First-principles data

praseodymium oxyselenide (P-3m1, no. 164) by DFT-r2SCAN => lattice thermal conductivity along the most conductive direction at 300 K (BTE, r2SCAN) 14.80 W/(m K)
Y3ZrN4 (C2/m) by DFT-r2SCAN => V/N 14 Å³ per atom
SrGa2B2O7 (Cmcm, no. 63) by r²SCANh => calculated minimum direct energy gap 5.91 eV, bandgap calculated with spin–orbit coupling (SOC) 5.82 eV, crystallographic density Dx 4.31 g/cc, energy above the lowest-energy combination of other phases 8 meV atom⁻¹
orthorhombic SZO (Pnma, no. 62) by DFT-r2SCAN => V/N 14 Å³ per atom; vs expt.: volume 13.79 Å³/atom (diffraction)
ordered Mg0.5Hg0.5Te (I-42d, no. 122), temperature: 300 by DFT-r2SCAN => c-axis κ_lat at 300 K from first-principles Boltzmann transport (r²SCAN) 0.80 W/(m K)
Ce3Pt4 (R-3, no. 148), no spin by DFT-r2SCAN => crystallographic density Dx 13.27 g/cc, cohesion energy 6.09 eV/atom, total DOS at the Fermi energy 1.706 per eV per atom
five-layer Aurivillius Sr2Bi4Ti5O18 (Aea2, no. 41) by r²SCAN, static, by perturbation theory => static Kurtz–Perry effective NLO coefficient dKP 7.73 pm/V, maximum co-polarised NLO coefficient d in the static limit 15.36 pm/V
NaAcS2 (R-3m), temperature: 300 by DFT-r2SCAN => lattice thermal conductivity along the most conductive direction at 300 K (BTE, r2SCAN) 2.48 W/(m K), isotropic average of the lattice thermal conductivity tensor at 300 K without isotopic disorder (phonon Boltzmann equation, r2SCAN meta-GGA) 2.04 W/(m K), 4-phonon to total scattering rate ratio τ_4ph⁻¹/τ_tot⁻¹ for heat-carrying modes at 300 K (r2SCAN) 13.6 %, mean free path above which phonons carry half of the heat at 300 K (Boltzmann transport, r²SCAN) 16.6 nm, lattice thermal conductivity κa at 300 K from r2SCAN BTE calculations 2.48 W/(m K), lattice thermal cond. κ_latt ∥ b (T = 300 K, r2SCAN, Boltzmann eq.) 2.48 W/(m K)
V5Ge (Cmmm, no. 65) by DFT-r2SCAN => mean interband contribution to Im ε between 800 and 2500 nm 50.6, mean absorption cross section per unit volume of a small sphere in water at wavelengths from 700 to 1350 nm 3.9 μm² per μm³, mean absorption cross section per unit volume of a small sphere in water at wavelengths from 400 to 700 nm 9.9 μm² per μm³
HfZr4N (C2/c) by linear response in r²SCAN => total EPC strength 0.38
Hf2Nb2C3(10-14) slab (R-3m, no. 166) by DFT-r2SCAN => work function φ 3.3 eV
Sr2ZrO4 (P4_2/ncm, no. 138) by DFT-r2SCAN => compression modulus 125 GPa
MnFe4Ga(100) slab (P-1, no. 2) by DFT-r2SCAN => work function φ 4.6 eV
Ti3Ge (Cmcm, no. 63) by DFT-r2SCAN (remark: the magnetic order is undecided) => largest local moment 0.76 Bohr magnetons, volume magnetization μ0M 0.00 T, magnitude of the spin polarisation P at the Fermi energy 0.00 %, magnetic energy difference ΔE = E_other − EFM (lowest-energy other order) -1 meV per magnetic atom
CdInPSe (Pmn21) by DFT-HSE06 => calculated E_gap 1.4 eV
ordered Hg0.4Cd0.4Zn0.2Te (C2, no. 5), temperature: 900, bands: hse06, carriers: holes, doping: 19 by AMSET without the carriers' screening of phonons (r²SCAN's bands fitted to HSE06's, with spin-orbit coupling) => μp at 900 K from AMSET 19 cm²/Vs, hole mobility μh at 900 K along the second-highest-mobility axis (AMSET) 18 cm²/Vs, relative contribution of polar optical phonons to hole scattering in the pure crystal at 900 K 93 %, Fröhlich scattering rate for holes in the pristine material at 900 K 160.4 per ps, AMSET carrier mobility at a p-type doping level of 10¹⁹ cm⁻³ and T = 900 K 18 cm²/Vs, σ (p = 10¹⁹ cm⁻³, 900 K, AMSET) 28 S/cm